Compound	Symmetry	System	Theory	Remark	Result	measured
TiMo2CN2	P-3m1	on the lattice of TiNb2CN2	DFT (PBEsol)	-	mean distance to the closest neighbouring atom 2.163 angstrom; average distance from the Mo site to its 6 nearest neighbors 2.199 angstrom	-
N5 Nb4 Ta1	C2/m	at 15 GPa	optB88-vdW	-	calculated electronic band gap 0.00 eV	-
zinc-blende AlP	F-43m	-	hybrid DFT (HSE06)	-	calculated electronic band gap 2.32 eV	band gap 2.45 eV (300 K)
B2 Ga1 N3	Fmm2	-	r²SCAN+rVV10	-	mean atomic volume 10.2 A^3/atom	-
Br2 Ni1	-	atomically thin sheet	DFT (PBEsol)	-	maximum local spin moment 1.374 μB	-
C2 Cr1 Cu1 O6	R-3	-	PBE+U	-	lattice parameter along the a axis 4.716 angstrom; c lattice constant 15.48 angstrom	-
C1 O2	C2/c	-	DFT (PBEsol)	-	calculated Eg (direct) 5.569 eV	-
chalcopyrite-type ZnSnSb2	-	+1.6% strain along [001], no Poisson relaxation	BLYP+D3	doubtful: the differences between the cells may be largely numerical noise or rounding; without LO-TO splitting	highest optical phonon frequency at Γ 199 cm^-1	-
Ni1 Pd1	P6_3/mmc	-	EAM (force field)	-	lowest zone-centre optic mode frequency (negative when imaginary) 56.52 cm^-1	-
As1 Co2 P1	P-6m2	-	PET-OMat-S (machine-learned potential)	-	ΔHf -0.37 eV per atom	-
Co4 Ge1 O8 Ti1	Cm	-	PBE+U	-	ΔHf -1.97 eV per atom	-
Nb2 S3 Se1	P3m1	-	PBE+D3(BJ)	-	lattice parameter along the a axis 3.331 angstrom; c lattice constant 12.05 angstrom; D_calc 5.176 g/cm³; mean distance to the closest neighbouring atom 2.484 angstrom; distance from niobium to the closest atom in its first coordination shell 2.449 angstrom; longest Nb–neighbour distance in the first coordination sphere 2.596 angstrom	-
Eu1 Ge1 Sb2	P3m1	-	SevenNet-l3i5 (machine-learned potential)	doubtful: it relaxed to a cell whose proportions differ from the given one's by over 8%	bulk modulus K 21 GPa	-
Fe1 La2 O6 Sc1	R-3	+3% [0001] uniaxial strain	PET-OMat-S (machine-learned potential)	-	mean atomic volume 13.0 A^3/atom	-
B2 Ga2 W1	Imm2	-	DFT (PBE)	-	longest B–neighbour distance in the first coordination sphere 1.707 angstrom	-
Hf1 O8 Sn3	Cmmm	-	DFT (PBEsol)	-	calculated electronic band gap 1.83 eV	-
Pb2 Se1 Te1	R-3m	-	SevenNet-0 (machine-learned potential)	-	mean atomic volume 32.8 A^3/atom	-
gamma′-TaCo3	-	-	DFT (PBEsol)	-	DOS near EF (about ±0.2 eV) 0.990 states/eV per atom; Fermi-surface average of vF 2.520 10⁵ m/s; G_Hill 149.5 GPa; polycrystalline Young's modulus (Hill) 379.3 GPa; C11 413.6 GPa; C12 203.3 GPa	-
Li2 Nb1 O6 V1	R3	-	PET-MAD-S 1.6 (machine-learned potential)	-	mean atomic volume 10.0 A^3/atom	-
Mo1 N1 Ta1	P4/nmm	+0.8% [100] uniaxial strain	DFT (PBE)	-	DOS near EF (about ±0.2 eV) 0.263 states/eV per atom; energy relative to the unstrained structure 1.053 meV/atom; applied uniaxial stress (σ > 0 for tension) 3.431 GPa	-
Co2 Ni1 Si6	P-3m1	-2.4% equibiaxial strain in (0001)	DFT (PBEsol)	doubtful	energy relative to the unstrained structure 16.30 meV/atom	-
C15 TiCo2	Fd-3m	-	DFT (PBE)	-	mean atomic volume 12.3 A^3/atom	volume 12.55 Å³/atom (diffraction)
Al1 Ga1 In1 Sb3	Cm	-	DFT-LDA	-	mean atomic volume 29.9 A^3/atom	-
B6 Y1	Pm-3m	-	BLYP	-	ΔHf -0.43 eV per atom	-
Ag4AsF	R-3m	at 10 GPa	MACE-MPA-0 (machine-learned potential)	-	mean atomic volume 16.0 A^3/atom	-
Cu1 Mn2 Ni1	R3m	shear strain of +1.2% between the [0001] and [11-20] directions	MACE-MPA-0 (machine-learned potential)	-	energy relative to the unstrained structure 0.300 meV/atom; shear component of the stress tensor 0.707 GPa	-
Ge1 Pt8 Si3	P2/m	-	DFT (PBEsol)	-	DOS near EF (about ±0.4 eV) 0.260 states/eV per atom; G_Hill 74.61 GPa; polycrystalline Young's modulus (Hill) 201.5 GPa	-
Co1 Si1 Ti1	P-62m	-	DFT (PBEsol)	-	mean atomic volume 12.6 A^3/atom	-
Mn1 Ni3 Pd1 Pt3	P4mm	-	SevenNet-l3i5 (machine-learned potential)	-	ΔHf -0.04 eV per atom	-
anhydrite (CaSO4)	-	-1.6% [100] uniaxial strain	DFT (r2SCAN)	-	mean atomic volume 12.5 A^3/atom	unstrained CaSO4 (Cmcm): volume 12.72 Å³/atom (diffraction)
In4 S3 Se1	P-3m1	-	r²SCAN+D3(BJ)	-	calculated Eg (direct) 1.169 eV	-
zinc-blende CdSe	F-43m	-	GW (G0W0@PBE)	-	calculated Eg (direct) 1.215 eV	band gap 1.7 eV (sphalerite, 300 K, direct)